First-principles data

[DFT (r2SCAN)] SrSeO₃ (strontium selenite) (space group P2₁/m, no. 11): average volume per atom = 15.3 Å^3/atom [experimental value: volume 15.29 Å³/atom (295 K, diffraction)]
[DFT (r2SCAN)] Cu1 Gd2 Rb1 Te4 (space group Cmcm, no. 63): shear modulus = 19 GPa, modulus of elasticity in tension = 49 GPa